Calculated properties

1. PbS5Sn4 in I4/mmm, under uniaxial strain of -2% in the [110] direction: DFT-PBEsol E(ε) − E(0) 4.995 meV atom⁻¹, uniaxial normal stress (compression negative) -3.385 GPa
2. rutile O2Ru: DFT-PBEsol volume per atom 10 Å3/atom; vs measured: volume 10.45 Å³/atom (diffraction)
3. CN2Zr3 in C2/m: optB88-vdW volume per atom 13 Å3/atom
4. Ag2Ni3Sn2 in C2/m: revPBE D(E) averaged from about 0.2 eV below to about 0.2 eV above EF 0.640 states/eV per atom
5. N5Nb2Ta2V in Imm2, under an applied pressure of 6 GPa: DFT-PBEsol lattice parameter along the a axis 3.030 Å, b 4.285 Å, lattice constant c 15.40 Å, mass per unit volume 11.11 g cm⁻³, average nearest-neighbor distance 2.112 Å, shortest V–neighbor distance in the first coordination shell 2.006 Å
6. Co3Rb2S4 in Fmmm: DFT-PBEsol net magnetization 0.3 μB per atom
7. AgCoNi in P3m1, under uniaxial strain of -0.75% in the [0001] direction: DFT-PBEsol (remark: doubtful) mean transverse strain ε_trans 0.169 %
8. GaS, nanosheet: LAK electron affinity χ 3.5 eV
9. Ba3Mg2Sb10Zr3 in Amm2: DFT-PBE lattice parameter along the a axis 6.539 Å, b 16.63 Å, lattice constant c 9.424 Å, mass per unit volume 6.327 g cm⁻³, average nearest-neighbor distance 3.012 Å
10. MoSi4TaTi2 in Pmm2, -1.5% biaxial strain parallel to (001): DFT-PBEsol D(E) averaged from about 0.2 eV below to about 0.2 eV above EF 0.453 states/eV per atom, E(ε) − E(0) 5.748 meV atom⁻¹, mean biaxial stress (tension positive) -4.057 GPa
11. Bi2CaPb in P4/mmm: DFT (LDA) volume per atom 28 Å3/atom
12. ordered Cd0.5Zn0.5S0.75Se0.25 in P3m1: DFT-PBEsol (remark: without LO-TO splitting) highest Γ-point phonon frequency 325 cm^-1
13. Ga2BiSbSe3Te3, sheet: DFT (r2SCAN) (remark: doubtful) E_vac − E_VBM 5.6 eV
14. Zn3Bi2S2Cl8 in C2/m: GLLB-SC theoretical direct band gap 4.849 eV
15. CaLiP in P-62m, +1% biaxial strain parallel to (0001): PET-OMAD-S+D3(BJ) (machine-learned potential) volume per atom 18 Å3/atom
16. AgAs2 in Pa-3: DFT (LDA) D(E) averaged from about 0.4 eV below to about 0.4 eV above EF 0.470 states/eV per atom